Experiment gives MgZnO2 (alloy, P63mc) a band gap of 4.5 eV (film). Within HSE06@PBE, MgZnO2 (P4mm) is found to have a theoretical smallest direct gap of 4.624 eV.

Within PBEsol+D3, orthorhombic lanthanum indium oxide ((001) plane strained biaxially by -1%) is found to have a theoretical smallest direct gap of 2.704 eV.

Experiment gives NaBiS2 (alloy, Fm-3m) a band gap of 1.4 eV (nanostructure, optical absorption). Within PBE+D3(BJ), sodium bismuth disulfide (R-3m) is found to have a theoretical smallest direct gap of 1.582 eV.

Experimentally, Nb2O5 (orthorhombic, Pbam) has a band gap of 3.5 eV. niobia (Cmmm) was studied in r2SCAN meta-GGA, where its theoretical smallest direct gap equals 2.633 eV.

LaLuAl2O6 (I-42m) was studied in GGA-PBEsol, where its theoretical smallest direct gap equals 3.769 eV.

titanium orthosilicate (F-43m) ((001) plane strained biaxially by -1.5%) was studied in LAK, where its theoretical smallest direct gap equals 4.807 eV.

As measured, HgS (P3221) has a band gap of 2.0 eV (hexagonal, 300 K). HgS (P3221) was studied in PBE0, where its theoretical smallest direct gap equals 3.547 eV.

In the lab, Ga0.5In0.5Sb (alloy, F-43m) shows a band gap of 0.43 eV. CuAu-ordered InGaSb2 was studied in B3LYP (remark: doubtful: the run may have ended in a false, metastable or unconverged electronic or spin state), where its theoretical smallest direct gap equals 0.433 eV.

GeSi5N8 (Pm) (-0.75% biaxial strain in the (001) plane) was studied in HSE06@PBE, where its theoretical smallest direct gap equals 5.673 eV.

HfZrSe4 (P21/m) was studied in r2SCAN meta-GGA, where its theoretical smallest direct gap equals 0.855 eV.

Experiment gives Mg2GeO4 (spinel, Fd-3m) an optical gap of 5.1 eV (film, spectroscopic ellipsometry). Within HSE06@PBE, Mg2GeO4 (Fd-3m) is found to have a theoretical smallest direct gap of 5.136 eV.

Within GW (G0W0@PBE), rock-salt BaTe (Fm-3m) (+3.6% uniaxial strain along [001]) is found to have a theoretical smallest direct gap of 2.892 eV.